Simulation summary

compound & symmetry & method & remark & static dielectric constant κ & experimental value \\
\hline
O3SiZn & C2/m & DFT-PBE & - & 14.5 & - \\
AlInO3 & R3c & DFT-PBE & - & 14.2 & - \\
ordered AlP0.5As0.5 & R3m & DFT-PBEsol & - & 11.0 & - \\
INa & Fm-3m & DFT-PBEsol & - & 7.3 & static permittivity = 7.28 (298 K) \\
ordered Al0.25Ga0.75P & P-43m & DFT-PBEsol & - & 12.1 & - \\
SnSiC2 & P63mc & DFT-PBE & - & 12.2 & - \\
GeO6SiSn & P1 & DFT-PBEsol & - & 6.5 & - \\
GeMgO3 & C2/m & DFT-PBEsol & - & 13.7 & GeMgO3 (Pbca): static permittivity = 6.8 (polycrystal, microwave dielectric measurement) \\
Be4Se3S & P-43m & DFT-PBEsol & - & 7.7 & - \\
thortveitite-type In2O7Si2 & - & DFT-PBEsol & - & 9.4 & - \\
Br4CsKPd & Pmmm & DFT-PBE & - & 5.9 & - \\
ordered Zr0.5Ti0.5O2 & I41/a & DFT-PBEsol & - & 33.4 & Zr0.5Ti0.5O2 (Pbcn): static permittivity = 42 (ceramic, at 7 GHz) \\
ferroelectric LiNbO3 & R3c & DFT (LDA) & - & 39.2 & static permittivity = 28 (single crystal, 298 K, component along modulating field) \\
beta-Cl2Mg & - & PBE+D3(BJ) & - & 5.4 & - \\
CsRbNa2H4O4 & Cm & DFT-PBE & - & 9.0 & - \\
ordered ZnSn0.5Ge0.5O3 & C2/m & DFT-PBEsol & - & 13.4 & - \\
YSc4AlN6 & Cm & DFT-PBE & doubtful & 60.7 & - \\
Na2AlInSi4O12 & C2 & DFT-PBE & - & 7.9 & - \\
Al6As4SbP & C222 & DFT-PBEsol & doubtful & 11.9 & - \\
ordered ZnSn0.5Si0.5O3 & R3 & DFT-PBEsol & - & 17.4 & - \\
Cs2FH & R-3m & DFT-PBEsol & - & 9.5 & - \\
Al3InN6Sc2 & P31m & DFT-PBEsol & - & 10.8 & - \\
rock-salt AgCl & Fm-3m & DFT-PBE & - & 15.3 & static permittivity = 12.3 (rock salt (B1), at 1 MHz) \\
AlO3Sc & R3c & DFT (LDA) & - & 14.5 & - \\